CsPt2Si2 (I4/mmm) was studied in r²SCAN, where its volume equals 25.0 Å³/atom.

Within HSE, rhombohedral CdZn25OS25 (No. 146) is found to have a volume of 19.8 Å³/atom.

When PbBrF (P4/nmm) is measured, the volume is 22.10 Å³/atom (diffraction). matlockite-type lead fluorobromide was studied in HSE06+D3, where its volume equals 21.6 Å³/atom.

In experiments on Ba3Dy4O9 (R3), the volume is 17.13 Å³/atom (diffraction). rhombohedral Ba3Dy4O9 (No. 155) was studied in r²SCAN, where its volume equals 17.0 Å³/atom.

In the lab, WP (Pnma) shows a volume of 14.39 Å³/atom (diffraction). orthorhombic tungsten phosphide was studied in r²SCAN, where its volume equals 14.5 Å³/atom.

When CeNiGe (Pnma) is measured, the volume is 18.83 Å³/atom (diffraction). Within r²SCAN, CeNiGe (P63/mmc) (no spin) is found to have a volume of 19.2 Å³/atom.

When As2S3 (P-1) is measured, the volume is 24.42 Å³/atom (diffraction). Within r²SCAN+rVV10, anorpiment (arsenic(III) sulfide) is found to have a volume of 24.7 Å³/atom.

Within r²SCAN, tetragonal ZnBeS2 (No. 122) is found to have a volume of 16.8 Å³/atom.

When Li3TaO4 (P2/c) is measured, the volume is 9.40 Å³/atom (diffraction). monoclinic lithium orthotantalate (No. 13) was studied in r²SCAN+rVV10, where its volume equals 9.2 Å³/atom.

Within r²SCAN+rVV10, tetragonal Na2Lu6Pd5Ag2 (No. 139) is found to have a volume of 21.3 Å³/atom.

PbICl (P4/nmm) was studied in r²SCAN+rVV10, where its volume equals 30.4 Å³/atom.

orthorhombic GeSi6C7 (No. 36) was studied in r²SCAN, where its volume equals 10.6 Å³/atom.

In the lab, AuSe (C2/m) shows a volume of 23.02 Å³/atom (diffraction). beta-gold monoselenide was studied in r²SCAN+rVV10, where its volume equals 23.4 Å³/atom.

Measurements on Au2ZrIn (Fm-3m) find a volume of 19.05 Å³/atom (diffraction). Within r²SCAN+rVV10, L21 Au2ZrIn is found to have a volume of 19.1 Å³/atom.

monoclinic indium sulfide iodide (No. 14) was studied in r²SCAN+rVV10, where its volume equals 31.9 Å³/atom.

hexagonal LaPtTl (No. 189) was studied in r²SCAN, where its volume equals 24.6 Å³/atom.

When In2Ge2O7 (C2/m) is measured, the volume is 12.73 Å³/atom (300 K, diffraction). Within r²SCAN+rVV10, pyrochlore indium germanate is found to have a volume of 10.4 Å³/atom.

LaCuGe (P-6m2) was studied in r²SCAN, where its volume equals 22.0 Å³/atom.

Th2InAs (P4/mmm) was studied in r²SCAN, where its volume equals 30.0 Å³/atom.

Within r²SCAN, monoclinic lithium zinc silicate (No. 7) is found to have a volume of 10.2 Å³/atom.

In the lab, NbPS (Immm) shows a volume of 16.08 Å³/atom (diffraction). Within r²SCAN, orthorhombic NbPS (No. 71) is found to have a volume of 16.4 Å³/atom.

orthorhombic CaRhGe (No. 62) was studied in r²SCAN, where its volume equals 18.9 Å³/atom.

Within r²SCAN+rVV10, trigonal Li2PbCl6 (No. 149) is found to have a volume of 22.4 Å³/atom.

tetragonal SrHf2Pd2 (No. 139) was studied in r²SCAN, where its volume equals 21.7 Å³/atom.